Computed values

With r2SCAN meta-GGA, we obtain for As2 Ca1 Rb2 Sr1 (P-4m2) an elastic stiffness c33 of 35.41 GPa, an elastic stiffness c44 of 5.17 GPa, a ν (Hill average) of 0.301, a polycrystalline longitudinal elastic wave velocity v_l of 3.208 km/s, an isotropic aggregate V_S of 1.711 km/s and an elastic Debye temperature θ_D of 170.1 K.
Calculations on Ag2 Ga1 In1 O4 (P2/m) (SL with (m, n) = (1, 1)) with r²SCAN+D4 yield a calculated band gap of 0.78 eV.
Calculations on Hf1 Se3 Ti1 (P2_1/m) with r2SCAN meta-GGA yield a near-Fermi-level density of states (DOS, window half-width ≈ 0.4 eV) of 0.565 states/eV per atom.
With DFT (PBEsol), we obtain for Cs1 La1 S2 (R-3m) a calculated band gap of 2.34 eV.
With DFT (PBEsol), we obtain for SnS2 (tin disulfide) (I-42d) a formation energy of -0.32 eV atom⁻¹. In experiments on SnS2 (P-3m1), the formation enthalpy is -167 kJ/mol (298 K).
Calculations on Rh1 Sn2 (Cmce) with WC yield a near-Fermi-level density of states (DOS, window half-width ≈ 0.4 eV) of 0.377 states/eV per atom.
With BEEF-vdW, we obtain for ZrVTe4 (P-3m1) (2 + 2 superlattice) a formation energy of -0.56 eV atom⁻¹.
Calculations on C2 Cd1 N4 Zn1 (R-3m) (SL with (m, n) = (2, 2)) with HSE03 yield a calculated band gap of 3.28 eV.
Calculations on Co10 Cu1 Pd1 (P-6m2) (SL with (m, n) = (1, 1)) with r2SCAN meta-GGA yield a near-Fermi-level density of states (DOS, window half-width ≈ 0.4 eV) of 0.759 states/eV per atom, a degree of spin polarisation around E_F of -64.97 % and a largest local magnetic moment (spin contribution) of 1.970 μB.
With r2SCAN meta-GGA, we obtain for GdInO3 (P-3m1) (2 + 2 superlattice) a V/N of 13.2 Å³ per atom. In the lab, GdInO3 (P63cm) shows a volume of 14.27 Å³/atom (273 K, diffraction).
With LAK, we obtain for SnGeSi2C2 (I-4m2) (1 + 1 superlattice) (remark: doubtful: it includes the strain energy of another functional's geometry) a formation energy of 0.55 eV atom⁻¹.
Calculations on Al1 Ni1 Pd1 (P4/mbm) (SL with (m, n) = (1, 1)) with HSE12s yield a V/N of 13.4 Å³ per atom.